With GW (G₀W₀@PBE), we obtain for zincblende ZnO a theoretical E_gap of 1.92 eV. In the lab, ZnO (F-43m) shows a band gap of 3.27 eV (zinc blende).

Calculations on BN (space group Fmm2) (+0.75% biaxial strain in the (010) plane) with rev-vdW-DF2 yield a theoretical lowest direct bandgap of 4.442 eV. Measurements on BN (hexagonal (layered), P63/mmc) find a smallest direct gap of 6.42 eV (film, 300 K, photocurrent excitation spectroscopy).